Calculated properties

According to r²SCAN, Ca<sub>3</sub>ZnO<sub>4</sub> [I-43m] has a mass per unit volume of 4.08 g/cc, a formation energy ΔE<sub>cp</sub> relative to the most competing phases of 73 meV per atom and an energy of cohesion of 5.14 eV atom⁻¹.

According to r²SCAN, VRh<sub>4</sub>Zn<sub>5</sub> [Cmmm] has an average volume per atom of 13.4 Å³/atom.

At the HSE06 level, Ga<sub>12</sub>SbAs<sub>2</sub>P<sub>9</sub> [Cm] shows a calculated bandgap energy of 1.18 eV.

At the r²SCAN level, RhTi<sub>3</sub>Se<sub>6</sub> [P-31m] shows an E<sub>form</sub> of -1.17 eV atom⁻¹.

According to r²SCAN, Hf<sub>10</sub>C<sub>6</sub>As<sub>5</sub> [P2/m] has a mass per unit volume of 11.08 g/cc, a formation energy ΔE<sub>cp</sub> relative to the most competing phases of 93 meV per atom, an energy of cohesion of 6.87 eV atom⁻¹ and a density of states at the Fermi level of 0.41 per eV per atom.

Experimentally, TaB (Cmcm) has a work function of 2.9 eV. According to r²SCAN, the (210) tantalum monoboride surface [Pnma] has an E<sub>vac</sub> − E<sub>F</sub> of 4.39 eV.

According to r2SCAN+rVV10, Na<sub>3</sub>Sn<sub>2</sub>GeP<sub>3</sub> [Cm] has a rigidity modulus of 17 GPa and a Young's modulus (Y) of 44 GPa.

At the r²SCAN level, the (001) surface of Mo13C10 [Immm] shows a surface energy per unit area of 1.34 J/m².

Measurements on Y2Mo3O12 (P-421m) find a volume of 16.54 Å³/atom (293 K, diffraction). According to r²SCAN, yttrium molybdate [Pbcn] has an average volume per atom of 17.1 Å³/atom.

At the r²SCAN level, Lu<sub>2</sub>TiTa<sub>2</sub>Si<sub>4</sub> [P2<sub>1</sub>] shows an average volume per atom of 17.1 Å³/atom.

At the r²SCAN level, the (110) A15 Nb<sub>3</sub>Ir surface shows a surface energy per unit area of 2.92 J/m².

At the r2SCAN+rVV10 level, (NH<sub>4</sub>)<sub>3</sub>CsSn<sub>4</sub>Cl<sub>12</sub> [P1] shows an E<sub>form</sub> of -1.00 eV atom⁻¹.